Calculated properties

[BLYP] MgCr2O4 (Cmcm): volume = 9.8 Å³/atom; vs measured: MgCr2O4 (Fd-3m): volume 10.32 Å³/atom (293 K, diffraction)
[r2SCANh] monteponite (CdO): volume = 12.9 Å³/atom; vs measured: volume 12.95 Å³/atom (diffraction)
[vdW-DF3-opt2] B2 TiFe: volume = 12.6 Å³/atom; vs measured: volume 13.18 Å³/atom (diffraction)
[LDA] YbAgGe (P-62m): volume = 19.1 Å³/atom; vs measured: volume 19.81 Å³/atom (diffraction)
[vdW-DF-cx] CsLu7Se11 (Cmce): volume = 27.7 Å³/atom; vs measured: volume 28.19 Å³/atom (293 K, diffraction)
[r2SCAN+D3] K2Mg(CO3)2 (R-3m): volume = 11.8 Å³/atom
[PBEsol] CsCl-type LuPd (Pm-3m): volume = 19.6 Å³/atom; vs measured: volume 19.91 Å³/atom (diffraction)
[vdW-DF3-opt2] Ni2MnIn (Fm-3m): volume = 13.5 Å³/atom; vs measured: volume 13.96 Å³/atom (diffraction)
[revPBE] MoSi2-type OsAl2: volume = 14.2 Å³/atom
[LDA] Eu2O2(SO4) (C2/c): volume = 11.8 Å³/atom; vs measured: volume 12.36 Å³/atom (diffraction)
[revPBE+D3] L12-ordered CoPt3: volume = 14.0 Å³/atom; vs measured: volume 14.06 Å³/atom (diffraction)
[r2SCAN+rVV10] B20 RuGe (P213): volume = 14.2 Å³/atom
[r2SCAN] orthorhombic RhGe: volume = 15.1 Å³/atom; vs measured: volume 15.01 Å³/atom (diffraction)
[LDA] PtTe (R-3m): volume = 22.0 Å³/atom; vs measured: volume 22.65 Å³/atom (diffraction)
[MS2] KOs2O6 (Fd-3m): volume = 14.3 Å³/atom; vs measured: volume 14.25 Å³/atom (diffraction)
[PBE] CsNbB2O6 (Pmn21): volume = 15.4 Å³/atom; vs measured: volume 14.58 Å³/atom (diffraction)
[optB86b-vdW] LiOH (P4/nmm): volume = 8.9 Å³/atom; vs measured: volume 9.08 Å³/atom (diffraction)
[revTPSS] NaCl-type CeN: volume = 15.9 Å³/atom; vs measured: volume 15.73 Å³/atom (diffraction)
[HSEsol] ZnMoO4 (P-1): volume = 14.2 Å³/atom; vs measured: volume 14.27 Å³/atom (diffraction)
[AM05] CsErZnTe3 (Cmcm): volume = 35.7 Å³/atom; vs measured: volume 35.01 Å³/atom (153 K, diffraction)
[PBE] A15 Zr3Au (Pm-3n): volume = 21.0 Å³/atom; vs measured: volume 20.64 Å³/atom (diffraction)
[revTPSS] diaspore (AlO(OH)): volume = 7.5 Å³/atom; vs measured: volume 7.38 Å³/atom (diffraction)
[PBE+D3] trirutile-type NiTa2O6: volume = 11.4 Å³/atom; vs measured: volume 11.33 Å³/atom (diffraction)
[r2SCAN+rVV10] LaCu2 (P6/mmm): volume = 20.3 Å³/atom; vs measured: volume 20.76 Å³/atom (diffraction)